{"compound": "Ge2SSe", "system": "sheet", "method": "HSE", "computed band gap [eV]": 1.4}
{"compound": "open-framework Si (Si24)", "system": "-3% biaxial strain parallel to (100)", "method": "GGA-PBEsol", "computed band gap [eV]": 0.2, "expt.": "unstrained Si (Cmcm): band gap = 1.29 eV (powder, optical absorption edge)"}
{"compound": "orthorhombic Cr2SeTe", "space_group": "Amm2", "system": "-2.25% equibiaxial strain in (100), other strain components zero", "method": "DFT-LDA", "computed band gap [eV]": 0.0}
{"compound": "Sc2YN3", "space_group": "P-3m1", "method": "mBJ", "computed band gap [eV]": 1.0}